We ran DD-r2SCANH+SOC on BiIn2Pt4Ti4Sb in I-4, no. 82 (uniaxial [110] strain of +1.5%) and found that its calculated lowest direct band-gap energy E_dir is 1.019 eV.
We ran SG4 on NaSr4B3N6 in Im-3m (on the lattice of NaBa4B3N6) and found that its calculated lowest direct band-gap energy E_dir is 2.252 eV.
When AlNbO4 in Cmmm is calculated with hybrid DFT (HSE06), the calculated lowest direct band-gap energy E_dir is 3.054 eV, the hole effective mass mh* harmonically averaged over directions is 1.572 m₀, the GH is 130.6 GPa, the E_VRH is 329.9 GPa, the Poisson's ratio νH in the Hill approximation is 0.263 and the vL (polycrystal) is 9.041 km s⁻¹.
We ran hybrid DFT (HSE06) on Hf3SiO8 in P-43m, no. 215 and found that its calculated lowest direct band-gap energy E_dir is 6.091 eV.
We ran hybrid DFT (HSE06) on Rb2SrCd2S4 in C2/m (+2% biaxial strain in the (001) plane) and found that its calculated lowest direct band-gap energy E_dir is 2.659 eV.
We ran DFT (r2SCAN) on ordered Cd0.25Zn0.75O in R3m, no. 160 (-0.8% isotropic strain within the (11-20) plane) and found that its calculated lowest direct band-gap energy E_dir is 0.531 eV. As measured, Cd0.25Zn0.75O (alloy, P63mc) has a band gap of 2.46 eV (film, near-band-edge luminescence).
We ran DFT (r2SCAN) on K2NiF4-type TiSr2O4 and found that its calculated lowest direct band-gap energy E_dir is 2.612 eV.
We ran r2SCAN0 on SrBa2S3 in P-3m1, no. 164 and found that its calculated lowest direct band-gap energy E_dir is 4.341 eV.
When CaBaOS in P63mc, no. 186 is calculated with BEEF-vdW, the calculated lowest direct band-gap energy E_dir is 3.553 eV.
We ran DFT (LDA) on CaMg2AsBi in P3m1, no. 156 and found that its calculated lowest direct band-gap energy E_dir is 0.493 eV.
We ran PBEsol+D3 on GaBP2 in R3m, no. 160 (uniaxial [1-100] strain of +3%) and found that its calculated lowest direct band-gap energy E_dir is 1.026 eV.
We ran AM05 on ordered Mg0.5Cd0.25Zn0.25O in I-42m, no. 121 (+0.8% isotropic strain within the (001) plane) and found that its calculated lowest direct band-gap energy E_dir is 1.464 eV.
When Al2SrBa2As4 in C2/m, no. 12 (fixed Ba2CaAl2As4 cell) is calculated with HSE03, the calculated lowest direct band-gap energy E_dir is 0.652 eV.
We ran hybrid DFT (HSE06) on Mg3BN3 in P63/mmc, no. 194 (+0.5% isotropic strain within the (11-20) plane) and found that its calculated lowest direct band-gap energy E_dir is 2.598 eV, its energy relative to the unstrained structure is 0.188 meV/atom and its mean biaxial stress (tension positive) is 0.981 GPa.
We ran hybrid DFT (HSE06) on Pb5S3Se2 in R-3m (-1.5% uniaxial strain along [0001]) and found that its calculated lowest direct band-gap energy E_dir is 0.765 eV, its energy relative to the unstrained structure is 1.062 meV/atom and its uniaxial stress σ (positive in tension) is -0.805 GPa.
We ran HLE17 on Ta2O5 in C2/m, no. 12 (at 12 GPa) and found that its calculated lowest direct band-gap energy E_dir is 2.365 eV. Measurements on Ta2O5 (Amm2) at ambient pressure find a band gap of 4.0 eV (powder, diffuse reflectance).
We ran DD-PBE0 on HfSiO4 in P4/nbm, no. 125 and found that its calculated lowest direct band-gap energy E_dir is 6.496 eV.
We ran hybrid DFT (HSE06) on ordered Ba0.25Sr0.5Ca0.25S in P2/m, no. 10 and found that its calculated lowest direct band-gap energy E_dir is 3.306 eV.
When Rb2TeO3 in P321 (+1.5% biaxial strain in the (0001) plane) is calculated with hybrid DFT (HSE06), the calculated lowest direct band-gap energy E_dir is 4.977 eV, the energy relative to the unstrained structure is 1.702 meV/atom and the mean biaxial stress (tension positive) is 0.749 GPa.
We ran LDA+SOC on anti-La2O3-type Mg3N2 and found that its calculated lowest direct band-gap energy E_dir is 1.796 eV. When Mg3N2 (Ia-3) is measured, the band gap is 2.8 eV.
When ordered PbS0.25Se0.5Te0.25 in P4/mmm, no. 123 (+0.5% isotropic strain within the (001) plane) is calculated with AM05 (remark: doubtful: the gap is so narrow that the bands may be crossed or inverted), the calculated lowest direct band-gap energy E_dir is 0.106 eV.
We ran hybrid DFT (HSE06) on Rb2CaThO4 in P2/m (+3.6% biaxial strain in the (010) plane, other dimensions held) and found that its calculated lowest direct band-gap energy E_dir is 4.315 eV.
We ran HSE06+D3(BJ) on InGeS3 in C2/m, no. 12 (-3% (001) biaxial strain, out-of-plane dimension fixed) and found that its calculated lowest direct band-gap energy E_dir is 2.099 eV.
We ran hybrid DFT (HSE06) on Al2MgO4 spinel (+1.6% uniaxial deformation along [110], cell otherwise fixed) and found that its calculated lowest direct band-gap energy E_dir is 6.985 eV.